Calculated properties

| Formula | Space group | Case | expt. | Method | Remark | Calculated band-gap energy [eV] |
|---|---|---|---|---|---|---|
| RbTaF6 | Fm-3m, no. 225 | - | - | hybrid DFT (HSE06) | - | 8.71 |
| ZrNbN2 | P4/mmm | - | - | DFT (r2SCAN) | - | 0.00 |
| YLiSTe | R-3m, no. 166 | - | - | TASK | - | 3.07 |
| SnO | Fm-3m, no. 225 | - | SnO (P4/nmm): band gap = 0.7 eV (indirect, approximate) | TASK | - | 0.00 |
| fluorite-type SrCl2 | - | +2.4% biaxial strain in the (111) plane | unstrained SrCl2 (Fm-3m): band gap = 7.5 eV | GW (G0W0@LDA) | - | 7.52 |
| Y2HfZrSb2 | Immm, no. 71 | - | - | WC | - | 0.00 |
| ordered Ge0.25Si0.75 | P-4m2, no. 115 | - | - | GFN1-xTB (tight binding) | doubtful: the gap is so narrow that the bands may be crossed or inverted | 0.14 |
| 2H delafossite CuAlO2 | - | at 4 GPa | - | SCAN | - | 2.31 |
| BaZn2P2 | Fmmm, no. 69 | - | - | DFT (r2SCAN) | - | 0.00 |
| TeO3 | P6322 | - | TeO3 (VF3-type rhombohedral (phase I, beta-TeO3), R-3c): band gap = 3.25 eV (powder) | r²SCANh | - | 1.67 |
| InGaZnO4 | R3m | -1% uniaxial strain along [0001] | unstrained InGaZnO4 (phase not stated): band gap = 3.4 eV | PBEsol0 | - | 3.67 |
| ZrAuCuZn | F-43m, no. 216 | - | - | rMS-RPBEl | - | 0.00 |